DFT-PBEsol run on HfWO5 in Pmm2, +2% biaxial strain in the (001) plane, other dimensions held finished: calculated Eg (direct) = 0.312 eV
PET-MAD-S 1.6 (machine-learned potential) run on ReO3-type molybdic oxide in Pm3̄m finished: lowest optical phonon frequency at Γ (imaginary shown as negative) = -342.9 cm⁻¹
SevenNet-l3i5 (machine-learned potential) run on B1 aluminium nitride, +2% [111] uniaxial strain, lateral dimensions fixed finished: lowest optical phonon frequency at Γ (imaginary shown as negative) = 354.8 cm⁻¹
DFT-PBE run on Li2HfMoO6 in C2 (remark: doubtful) finished: electron effective mass m* = 4.06 m₀
DFT-PBEsol run on zinc-blende hafnium monocarbide in F4̄3m finished: cell volume per atom = 16 A^3/atom
DFT (LDA) run on Pb2SSe in R-3m finished: cell volume per atom = 26 A^3/atom
DFT-PBEsol run on InBi in Immm, -0.5% uniaxial strain along [100] finished: maximum first-shell bond length around indium = 3.295 Å, mean strain normal to the load axis = 0.100 %
PET-OMat-S+D3(BJ) (machine-learned potential) run on Sb₃Al₃PAs₅ in P3m1 (remark: without LO-TO splitting) finished: highest phonon wavenumber at q = 0 (without LO–TO splitting) = 442 cm⁻¹
B3LYP run on Hf₂SiN₄ in Pm, cell parameters taken from Ge₂SiN₄ finished: calculated band gap Eg = 2.0 eV
PBE+D3(BJ) run on ordered InSe₀.₇₅S₀.₂₅ in P3m1, P3m1-type order, 0% pairs of dissimilar atoms finished: electron effective mass m* = 0.08 m₀
DFT-PBEsol run on ordered InGa₀.₅Al₀.₅O₃ in R3, ε_biax = +1% in the (0001) plane finished: electron effective mass m* = 0.22 m₀
SCAN run on tetragonal InTe in I4/mcm finished: calculated Eg (direct) = 0.257 eV; vs lab value: band gap 0.4 eV (tetragonal TlSe-type, 77 K, scanning tunnelling spectroscopy)